DFT results

According to r2SCAN+U, triclinic SrV2(P2O7)2 (P-1) has a mean atomic volume of 12 Å^3/atom. According to r2SCAN, cubic GdMn3V4O12 (Im-3) has a mean atomic volume of 10 Å^3/atom. At the r2SCAN+rVV10 level, tetragonal In5Se8 (P-42m) shows a mean atomic volume of 30 Å^3/atom. At the r2SCAN level, rhombohedral Fe3Co4Ge (R-3m) shows a mean atomic volume of 12 Å^3/atom. According to r2SCAN, trigonal Li2ZrCl6 (P-31m) has a mean atomic volume of 22 Å^3/atom. According to r2SCAN+rVV10, InSb2Se (C2/m) has a mean atomic volume of 31 Å^3/atom. At the r2SCAN level, orthorhombic Zr4N (Cmce) shows a mean atomic volume of 20 Å^3/atom. At the r2SCAN level, Li5Sr3Ag2 (P4/mbm) shows a mean atomic volume of 28 Å^3/atom. At the r2SCAN level, monoclinic Ca2GaIrO6 (P21/c) shows a mean atomic volume of 11 Å^3/atom. According to r2SCAN, orthorhombic YPtAl (Pnma) has a mean atomic volume of 20 Å^3/atom. According to r2SCAN, tetragonal AgHg2AlTe4 (I-42m) has a mean atomic volume of 33 Å^3/atom. At the r2SCAN+rVV10 level, monoclinic SnSi2Te6 (C2/c) shows a mean atomic volume of 34 Å^3/atom. According to HSE06, Ba2AgScO4 (P4/mmm) has a mean atomic volume of 18 Å^3/atom. At the HSEsol level, wurtzite-stannite Cu2MgSiSe4 shows a mean atomic volume of 22 Å^3/atom. Experiment gives it a volume of 21.98 Å³/atom (293 K, diffraction). At the r2SCAN level, BaSrMo2O6 (Fm-3m) shows a mean atomic volume of 13 Å^3/atom. According to r2SCAN, CsCl-type TiCo has a mean atomic volume of 13 Å^3/atom.